Calculated properties

cubic ordered Zr0.5Ti0.5Zn2 in F-43m, cubic, +1.5% (001) biaxial strain / DFT (PBEsol) / lowest optical-branch frequency at the BZ center (negative for an imaginary mode): 97.20 cm⁻¹
orthorhombic Zr2CoSi2 (zirconium cobalt silicide) in Immm, orthorhombic / BEEF-vdW / cell volume per atom: 16 Å³ per atom
rhombohedral RaSrSe2 (radium strontium selenide) in R-3m, rhombohedral / SOGGA / bulk elastic modulus: 41 GPa
Sr2Sb2O7 in Imma, -1.6% biaxial strain in the (001) plane / r2SCAN meta-GGA / a-axis lattice constant: 7.363 Å / lattice parameter b: 10.23 Å / unit-cell edge length c: 7.796 Å / ρ_calc: 6.001 g/cm³ / average nearest-neighbour interatomic distance: 2.046 Å / d_min(O–first shell): 1.934 Å [experiment: Sr2Sb2O7 (Imma): a = 7.456, b = 10.371, c = 7.686 Å (powder, on the paper's own axes)]